Calculated properties

Lu2ScAlO6 in C2/m, no. 12 (+3% strain applied along the [010] axis) was studied in DFT-HSE06, where its computed band gap equals 5.49 eV. MgHf2C in R3m, no. 160 was studied in DFT-PBEsol, where its computed band gap equals 0.00 eV. 8H-SiC (under +3.6% shear between [11-20] and [1-100]) was studied in GW (G0W0@HSE06), where its computed band gap equals 2.47 eV. Measurements on unstrained SiC (8H, P63mc) find a band gap of 2.86 eV (indirect, exciton gap). Within rev-vdW-DF2, HgS in P3_121, no. 152 is found to have a computed band gap of 0.00 eV. Experiment gives it a band gap of 2.0 eV. C6H2Br2N2O in P2_12_12_1, no. 19 (at 2 gigapascals) was studied in rVV10, where its computed band gap equals 1.61 eV. Within PBEsol+D3(BJ), In3AlP3Sb in Pm, no. 6 is found to have a computed band gap of 0.00 eV. Ge3As2Sb in C2/m, no. 12 was studied in HSE06+D3, where its computed band gap equals 0.63 eV. Within DFT-r2SCAN, Ru6CoAu in Pm-3 is found to have a computed band gap of 0.00 eV.